DFT results

When V<sub>2</sub>Ir<sub>3</sub>Zn (P4/mmm) is calculated with PET-OMat-S (machine-learned potential), the Voigt–Reuss–Hill shear modulus is 99.24 GPa, the Hill-averaged Young's modulus is 259.5 GPa, the stiffness matrix element C11 is 376.2 GPa, the stiffness matrix element C12 is 130.8 GPa, the stiffness matrix element C13 is 173.6 GPa and the stiffness matrix element C33 is 312.8 GPa.

When AgSeO2F (No. 11) is calculated with SevenNet-0 (machine-learned potential), the frequency of the lowest Γ-point optical mode (negative values denote imaginary frequencies) is -26.51 cm-1.

We ran r2SCAN+D3(BJ)-ATM+SOC on Cs<sub>3</sub>K<sub>3</sub>H<sub>4</sub>F<sub>2</sub> (C2) and found that its volume is 25.3 Å^3/atom.

We ran rVV10 on molybdic anhydride (Cmcm) (remark: doubtful: the gap is so narrow that the bands may be crossed or inverted) and found that its computed direct gap E<sub>g</sub>,dir is 0.935 eV. Measurements on MoO3 (orthorhombic alpha-MoO3, Pnma) find a smallest direct gap of 3.2 eV (nanostructure, diffuse reflectance spectroscopy).

When MgCo2Pb (P4/mmm) is calculated with DFT (r2SCAN), the average DOS within approximately ±0.2 eV of the Fermi level is 0.522 states/eV per atom, the average Fermi velocity is 2.454 10⁵ m/s, the Voigt–Reuss–Hill shear modulus is 64.30 GPa, the Hill-averaged Young's modulus is 165.4 GPa, the stiffness matrix element C11 is 211.3 GPa and the stiffness matrix element C12 is 66.16 GPa.

We ran PET-OMAD-S (machine-learned potential) on MgZnPt<sub>3</sub>Si (R3m) and found that its stiffness matrix element C44 is 29.08 GPa, its Poisson's ratio (Hill) is 0.351, its polycrystalline longitudinal sound velocity is 4.388 km s⁻¹, its polycrystalline transverse sound velocity is 2.101 km s⁻¹ and its Debye temperature derived from elastic moduli is 281.9 K.

We ran rVV10 on MnSeTe (P3m1) and found that its average DOS within approximately ±0.2 eV of the Fermi level is 0.473 states/eV per atom, its average Fermi velocity is 3.747 10⁵ m/s, its spin polarisation in the vicinity of the Fermi level is 31.55 %, its Voigt–Reuss–Hill shear modulus is 15.30 GPa, its Hill-averaged Young's modulus is 40.47 GPa and its stiffness matrix element C11 is 79.41 GPa.

We ran DFT (PBEsol) on Mg<sub>2</sub>Hg<sub>2</sub>Zn<sub>3</sub>CuS<sub>8</sub> (Pm) and found that its E<sub>form</sub> is -0.67 eV per atom.

We ran PBEsol+D3(BJ) on elemental nitrogen (C2/m) (under an applied pressure of 1 GPa) and found that its computed band gap is 6.86 eV. Experiment gives N2 (Pa-3) an optical gap of 8.5 eV (film, 6 K, VUV absorption).

When K<sub>6</sub>ZnCdH<sub>10</sub> (I-42m) (biaxially strained by +2% in the (001) plane) is calculated with PET-OMat-S (machine-learned potential), the volume is 19.1 Å^3/atom.

We ran DFT (PBEsol) on PtCuO<sub>2</sub> (R-3m) and found that its computed band gap is 0.00 eV.

When AgBi2S3F (P21/m) is calculated with B3PW91, the computed direct gap E<sub>g</sub>,dir is 2.090 eV and the median optical transition energy is 4.424 eV.

When Au<sub>4</sub>Ag<sub>2</sub>Sn<sub>3</sub> (C2/m) is calculated with rVV10, the computed band gap is 0.00 eV.

We ran TM on MgCd<sub>2</sub>HgTe<sub>4</sub> (P3m1) and found that its directionally averaged hole effective mass (harmonic mean) is 0.193 m_e.

We ran DFT (r2SCAN) on TaW<sub>2</sub> (Fd-3m) and found that its average DOS within approximately ±0.2 eV of the Fermi level is 0.768 states/eV per atom, its Voigt–Reuss–Hill shear modulus is 95.09 GPa, its Hill-averaged Young's modulus is 255.5 GPa, its stiffness matrix element C11 is 366.1 GPa, its stiffness matrix element C12 is 224.8 GPa and its stiffness matrix element C44 is 116.0 GPa.

When chalcopyrite CGSe (biaxially strained by -1.6% in the (110) plane) is calculated with SevenNet-0 (machine-learned potential), the elastic strain energy is 3.229 meV/atom and the mean in-plane normal stress in the tension-positive convention is -1.433 GPa.

We ran vdW-DF on SrNiHgGa<sub>2</sub> (P4/mmm) and found that its computed band gap is 0.00 eV.

When V<sub>5</sub>Zn<sub>2</sub>Al (I4/mmm) is calculated with PET-MAD-S 1.6 (machine-learned potential) (remark: doubtful: the cell is unstable against strain in DFT), the stiffness matrix element C11 is 150.5 GPa, the stiffness matrix element C12 is 188.8 GPa, the stiffness matrix element C13 is 108.4 GPa, the stiffness matrix element C33 is 267.8 GPa and the stiffness matrix element C44 is 95.50 GPa.

We ran DFT (r2SCAN) on Ni<sub>7</sub>AuAl<sub>4</sub> (Pm) and found that its volume is 11.9 Å^3/atom.

When SnGeTe<sub>3</sub> (P-31m) (biaxially strained by -1% in the (0001) plane) is calculated with optB88-vdW, the volume is 33.0 Å^3/atom.

When Ba<sub>2</sub>SrWO<sub>6</sub> (C2/m) (+2.25% biaxial strain parallel to (010), zero out-of-plane strain) is calculated with hybrid DFT (HSE06), the average nearest-neighbour interatomic distance is 2.155 Å, the min. O–1NN distance is 1.936 Å and the longest O–neighbour distance in the first coordination sphere is 1.941 Å.

We ran DFT (r2SCAN) on Mo3Sb7 (Im-3m) and found that its volume is 22.3 Å^3/atom.

We ran DFT (PBEsol) on strontium nickel tungstate (I4/m) (remark: doubtful) and found that its electron effective mass m* is 0.70 m_e.

When Hf<sub>3</sub>Al (Pm-3n) is calculated with DFT (PBEsol), the average DOS within approximately ±0.2 eV of the Fermi level is 0.973 states/eV per atom, the Voigt–Reuss–Hill shear modulus is 59.98 GPa, the Hill-averaged Young's modulus is 153.2 GPa, the stiffness matrix element C11 is 222.9 GPa, the stiffness matrix element C12 is 60.47 GPa and the stiffness matrix element C44 is 48.89 GPa.